{"compound": "CuCo₄", "space_group": "R3̄m, #166", "method": "EAM (force field)", "mean atomic volume [Å³/atom]": 11.3}
{"compound": "HgTe", "space_group": "P63/mmc", "method": "r²SCAN", "remark": "doubtful: it relaxed to a cell whose proportions differ from the given one's by over 8%", "mean atomic volume [Å³/atom]": 36.5, "lab value": "HgTe (F-43m): volume = 34.01 Å³/atom (diffraction)"}
{"compound": "Zn₂Au₄ScMg", "space_group": "R3m, #160", "system": "R3m configuration, 50% heteroatomic pairs", "method": "PBEsol", "mean atomic volume [Å³/atom]": 16.7}
{"compound": "PtNiW₂", "space_group": "Cmcm, #63", "method": "MACE-MPA-0 (machine-learned potential)", "mean atomic volume [Å³/atom]": 14.5}